rock-salt KBr (Fm-3m), at 6 GPa by PET-OMAD-S (machine-learned potential) (remark: without LO-TO splitting) -> maximum zone-center phonon frequency (no LO-TO splitting) 178 1/cm [experiment: KBr (Fm-3m): highest zone-centre phonon 115 cm⁻¹ (film, far-infrared transmission)]
Rb2Sb2Al2O7 (P-3m1) by PBEsol (remark: doubtful) -> hole effective mass (harmonic mean over directions) 3.706 m0
As$_{3}$PSc$_{4}$ (Pm$\bar{3}$m, #221) by r2SCAN (remark: doubtful: it includes the strain energy of another functional's geometry) -> alloy formation enthalpy from the Fm$\bar{3}$m parent compounds ScAs and ScP 8.004 meV atom⁻¹
yttrium(III) phosphide (Fm$\bar{3}$m, #225) by PET-OMat-S (machine-learned potential) (remark: without LO-TO splitting) -> maximum zone-center phonon frequency (no LO-TO splitting) 220 1/cm
Si4GeC3 (P-43m) by PBEsol (remark: doubtful) -> near-Fermi-level density of states (DOS, window half-width ≈ 0.4 eV) 0.120 states/eV per atom
AgCu$_{2}$Ru (I$\bar{4}$m2, #119) by AM05 (remark: doubtful: it includes the strain energy of another functional's geometry) -> E$_{form}$ 0.47 eV/atom
CHf$_{2}$N (R$\bar{3}$m, #166) by MACE-MPA-0 (machine-learned potential) -> atomic volume 12.0 Å^3/atom
C$_{2}$SiZr (P3m1, #156) by r2SCAN -> unit-cell edge length a 3.378 angstrom, lattice parameter c 5.410 angstrom, ρ$_{calc}$ 4.452 g cm⁻³, average nearest-neighbour interatomic distance 1.954 angstrom, distance from silicon to the closest atom in its first coordination shell 1.852 angstrom, first-shell Si bond distance (max.) 2.016 angstrom
NbRuNiSi2 (I-4m2) by LDA -> near-Fermi-level density of states (DOS, window half-width ≈ 0.2 eV) 0.537 states/eV per atom
CuAu-ordered AlGaN$_{2}$ by MS2 -> hole effective mass (harmonic mean over directions) 0.489 m0
HgTe$_{3}$Zn$_{2}$ (I$\bar{4}$m2, #119) by PET-OMat-S (machine-learned potential) (remark: without LO-TO splitting) -> maximum zone-center phonon frequency (no LO-TO splitting) 175 1/cm
GaBPSb (P3m1) by PBEsol -> CBM effective mass 0.32 m0